Computed values

r2SCAN meta-GGA predicts that Hf2Ti2MoIr3 (I-4m2) (+1% biaxial strain in the (001) plane) has an E$_{strained}$ − E$_{unstrained}$ of 3.815 meV atom⁻¹ and an average in-plane normal stress (+ tensile, − compressive) of 4.051 GPa.
r2SCAN meta-GGA gives BaCaAsBr (R-3m) a modulus of rigidity (Hill average) of 13.63 GPa, an aggregate Young's modulus Y (VRH) of 35.45 GPa, an elastic stiffness constant C$_{11}$ of 52.38 GPa, an elastic stiffness constant C$_{12}$ of 29.43 GPa and an elastic stiffness constant C$_{13}$ of 22.93 GPa.
HSE06 hybrid DFT predicts that URuGa$_{5}$ (P4/mmm) (+1.2% shear strain between [110] and [001]) (remark: not the ground state) has an average DOS within approximately ±0.2 eV of the Fermi level of 0.320 states/eV per atom, a spin polarisation in the vicinity of the Fermi level of -18.07 % and a maximum local spin moment of 1.845 μ_B.
BLYP gives SnGe3Pb6 (I-4m2) (+3% biaxial strain in the (001) plane) an average DOS within approximately ±0.2 eV of the Fermi level of 0.263 states/eV per atom.
vdW-DF gives Co$_{2}$S (Cmcm) (at 8 GPa) an average DOS within approximately ±0.2 eV of the Fermi level of 0.891 states/eV per atom.
r2SCAN meta-GGA gives AgCu$_{7}$ (Fm$\bar{3}$m) a V/N of 12.3 Å3/atom.
MACE-MPA-0 (machine-learned potential) predicts that Mo$_{2}$Co$_{4}$PtGeSi$_{4}$ (I4mm) has a V/N of 12.2 Å3/atom.
DFT (PBEsol) gives EuAu (Cmcm) (-1.6% biaxial strain in the (001) plane) a V/N of 25.3 Å3/atom.
HSE06+D3 gives In3Al3Se2Te4 (Cm) (-0.5% biaxial strain in the (001) plane) a largest Al–ligand distance in the first coordination shell of 2.727 Å and an out-of-plane strain ε$_{⊥}$ for the (001) orientation of 0.129 %.
HSE06 hybrid DFT gives ScCo$_{2}$Ga$_{2}$ (I4/mmm) (on the lattice of YCo2Ga2) an average DOS within approximately ±0.2 eV of the Fermi level of 0.393 states/eV per atom.
DFT (PBEsol) gives Fe$_{2}$WCSn (P4/mmm) (+2% biaxial strain in the (001) plane) an out-of-plane strain ε$_{⊥}$ for the (001) orientation of -0.712 %.
PET-MAD-S 1.6 (machine-learned potential) predicts that Mo$_{4}$W$_{5}$ (C2/m) has a V/N of 15.9 Å3/atom.
PBEsol+DMFT predicts that HfZr$_{2}$Ni$_{4}$Ge$_{4}$ (Immm) (+0.5% uniaxial strain along [100]) has a calculated E$_{g}$ of 0.00 eV.
MACE-MPA-0 (machine-learned potential) gives Sr3Sc3Ge2NbO14 (P321) an enthalpy of formation of -3.00 eV/atom.
When unstrained LuTaO4 (P2/c) is measured, the volume is 11.92 Å³/atom (diffraction). PET-MAD-S 1.6+D3(BJ) (machine-learned potential) gives LuTaO$_{4}$ (Cmc2$_{1}$) (+1% uniaxial strain along [001]) a V/N of 12.8 Å3/atom.
DFT-LDA gives Zr$_{4}$SnC$_{2}$Se (P$\bar{6}$m2) (-0.75% biaxial strain in the (0001) plane) an average DOS within approximately ±0.2 eV of the Fermi level of 0.356 states/eV per atom.
AM05 predicts that TiSe (Pnma) has an average DOS within approximately ±0.4 eV of the Fermi level of 0.647 states/eV per atom.
r2SCAN meta-GGA gives LaIrPdSb$_{2}$ (P4/nmm) (-4.5% uniaxial strain along [001]) an avg. transverse strain ε$_{T}$ of 1.912 %.
DD-RSH-CAM predicts that CaCdPH (P6$_{3}$mc) (-2% biaxial strain in the (0001) plane) has a calculated minimum direct band gap of 2.785 eV.
HSE06 hybrid DFT gives YTiPt$_{6}$ (P4/mmm) a bulk modulus B$_{0}$ of 218 GPa.
HSE06 hybrid DFT predicts that Rh (Fm$\bar{3}$m) (+2.4% uniaxial strain along [111]) has an average DOS within approximately ±0.2 eV of the Fermi level of 0.899 states/eV per atom, a ⟨v$_{F}$⟩ of 7.894 10⁵ m/s, an E$_{strained}$ − E$_{unstrained}$ of 11.06 meV atom⁻¹ and a uniaxial stress (tension positive) of 10.84 GPa.
r2SCAN meta-GGA gives I$_{3}$F (Cmc2$_{1}$) a calculated E$_{g}$ of 1.44 eV.
HSE03+SOC predicts that ZrPtS4 (P2/m) has a calculated E$_{g}$ of 1.35 eV.
r2SCAN meta-GGA gives In$_{7}$Te$_{10}$ (R32) (+0.75% biaxial strain in the (0001) plane) an out-of-plane strain ε$_{⊥}$ for the (0001) orientation of -0.294 %.
HSE06 hybrid DFT predicts that LuAuSi (P$\bar{6}$m2) has an average DOS within approximately ±0.2 eV of the Fermi level of 0.163 states/eV per atom.
HSE06 hybrid DFT predicts that Cd2Zr3O8 (C2/m) (+1.5% biaxial strain in the (010) plane, other dimensions held) has a calculated minimum direct band gap of 4.758 eV, an E$_{strained}$ − E$_{unstrained}$ of 4.879 meV atom⁻¹ and an average in-plane normal stress (+ tensile, − compressive) of 3.900 GPa.
DFT (PBEsol) gives Sr$_{2}$ScInTe$_{4}$ (P2/m) a V/N of 32.1 Å3/atom.
r2SCAN meta-GGA predicts that La$_{7}$YO$_{12}$ (Pm) has a V/N of 15.5 Å3/atom.
HSE06 hybrid DFT predicts that Mg$_{3}$Ga$_{2}$O$_{6}$ (R3m) has a calculated E$_{g}$ of 4.22 eV.
DFT-LDA gives Fe$_{3}$AlB$_{4}$ (Pmmm) an average DOS within approximately ±0.2 eV of the Fermi level of 0.647 states/eV per atom, a spin polarisation in the vicinity of the Fermi level of -34.11 % and a maximum local spin moment of 0.980 μ_B.
DFT (PBEsol) predicts that InSnAs (I4mm) has an enthalpy of formation of 0.04 eV/atom.
rev-vdW-DF2 predicts that Co2Se (Cmcm) has a magnetic moment per atom of 0.67 μB per atom.